Calculated properties

r2SCAN run on Y2Pd2Zn3 (C2/m) finished: elastic constant C11 = 144 GPa, elastic constant C12 = 75.8 GPa, elastic constant C13 = 59.0 GPa, elastic constant C22 = 150 GPa, elastic constant C23 = 92.4 GPa, elastic constant C33 = 126 GPa
r2SCAN run on dilithium oxalate (Li2C2O4) (No. 14) finished: elastic constant C11 = 17.9 GPa, elastic constant C12 = 24.1 GPa, elastic constant C13 = 10.9 GPa, elastic constant C22 = 94.8 GPa, elastic constant C23 = 21.9 GPa, elastic constant C33 = 153 GPa
r2SCAN run on CrB-type ThPt finished: elastic constant C44 = 53.3 GPa, elastic constant C55 = 21.8 GPa, elastic constant C66 = 11.9 GPa
r2SCAN+U run on uranium(IV) oxide (UO2) (No. 225) finished: elastic constant C11 = 379 GPa, elastic constant C12 = 117 GPa, elastic constant C44 = 65.4 GPa; vs experiment: C11 = 396 GPa (fluorite, single crystal), C12 = 118.7 GPa (experiment of Fritz), C44 = 64.1 GPa (fluorite, single crystal)
r2SCAN run on Sr8Ru3N8 (C2/m) finished: elastic constant C46 = 2.1 GPa
r2SCAN+rVV10 run on C13H13N3O4 (No. 7) finished: elastic constant C44 = 1.1 GPa, elastic constant C55 = 4.8 GPa, elastic constant C66 = 11.7 GPa, elastic constant C15 = -0.6 GPa, elastic constant C25 = 1.1 GPa, elastic constant C35 = -4.9 GPa
r2SCAN run on LaInWO6 (No. 163) finished: elastic constant C11 = 244 GPa, elastic constant C12 = 135 GPa, elastic constant C13 = 94.6 GPa, elastic constant C33 = 140 GPa, elastic constant C44 = 50.5 GPa, elastic constant C15 = 18.5 GPa
r2SCAN+rVV10 run on Y3AlC3 (No. 51) finished: elastic constant C11 = 139 GPa, elastic constant C12 = 47.8 GPa, elastic constant C13 = 54.9 GPa, elastic constant C22 = 167 GPa, elastic constant C23 = 48.5 GPa, elastic constant C33 = 202 GPa
r2SCAN run on MnHf2S4 (No. 12) finished: elastic constant C46 = -12.6 GPa
r2SCAN run on Mg2InN (No. 166) finished: elastic constant C11 = 174 GPa, elastic constant C12 = 52.4 GPa, elastic constant C13 = 16.4 GPa, elastic constant C33 = 111 GPa, elastic constant C44 = 15.0 GPa, elastic constant C14 = -1.1 GPa
r2SCAN run on YPd4Cu3 (No. 123) finished: elastic constant C11 = 204 GPa, elastic constant C12 = 91.6 GPa, elastic constant C13 = 134 GPa, elastic constant C33 = 173 GPa, elastic constant C44 = 67.2 GPa, elastic constant C66 = 50.4 GPa
r2SCAN run on Y2NiAl8 (No. 123) finished: elastic constant C11 = 198 GPa, elastic constant C12 = 33.2 GPa, elastic constant C13 = 39.2 GPa, elastic constant C33 = 199 GPa, elastic constant C44 = 65.3 GPa, elastic constant C66 = 72.0 GPa
r2SCAN run on V2Mo8Al (No. 12) finished: elastic constant C46 = -12.8 GPa
r2SCAN run on SrCa2Sn9 (P4/mmm) finished: elastic constant C11 = 77.0 GPa, elastic constant C12 = 33.1 GPa, elastic constant C13 = 33.2 GPa, elastic constant C33 = 77.6 GPa, elastic constant C44 = 28.8 GPa, elastic constant C66 = 28.9 GPa
r2SCAN run on Sr2InGe (No. 38) finished: elastic constant C11 = 80.1 GPa, elastic constant C12 = 19.4 GPa, elastic constant C13 = 19.0 GPa, elastic constant C22 = 66.5 GPa, elastic constant C23 = 16.7 GPa, elastic constant C33 = 69.8 GPa
r2SCAN run on TiAgGa2 (No. 123) finished: elastic constant C11 = 174 GPa, elastic constant C12 = 91.5 GPa, elastic constant C13 = 86.2 GPa, elastic constant C33 = 180 GPa, elastic constant C44 = 61.6 GPa, elastic constant C66 = 69.6 GPa
r2SCAN run on SrCa3Pt4 (P4/mmm) finished: elastic constant C11 = 112 GPa, elastic constant C12 = 43.0 GPa, elastic constant C13 = 65.2 GPa, elastic constant C33 = 92.7 GPa, elastic constant C44 = 32.4 GPa, elastic constant C66 = 15.7 GPa
r2SCAN run on In6TeO12 (No. 148) finished: elastic constant C11 = 251 GPa, elastic constant C12 = 135 GPa, elastic constant C13 = 124 GPa, elastic constant C33 = 268 GPa, elastic constant C44 = 80.5 GPa, elastic constant C14 = -17.8 GPa
r2SCAN run on Ca2YPtO6 (No. 14) finished: elastic constant C46 = 4.4 GPa
r2SCAN run on La3Mn2N5 (Immm) finished: elastic constant C44 = 119 GPa, elastic constant C55 = 68.1 GPa, elastic constant C66 = 78.6 GPa
r2SCAN+U+rVV10 run on C6H20CoN2O12 (No. 2) finished: elastic constant C45 = -1.5 GPa, elastic constant C46 = -5.9 GPa, elastic constant C56 = 2.3 GPa
r2SCAN+U run on Ca8Fe5Al3O20 (No. 1) finished: elastic constant C45 = 0.4 GPa, elastic constant C46 = -0.3 GPa, elastic constant C56 = 7.4 GPa
r2SCAN run on Ti5AlGe3 (No. 193) finished: elastic constant C11 = 256 GPa, elastic constant C12 = 95.7 GPa, elastic constant C13 = 60.9 GPa, elastic constant C33 = 270 GPa, elastic constant C44 = 77.6 GPa
r2SCAN run on Y2IrAl (No. 11) finished: elastic constant C44 = 43.8 GPa, elastic constant C55 = 20.9 GPa, elastic constant C66 = 36.8 GPa, elastic constant C15 = -0.4 GPa, elastic constant C25 = 2.6 GPa, elastic constant C35 = 1.6 GPa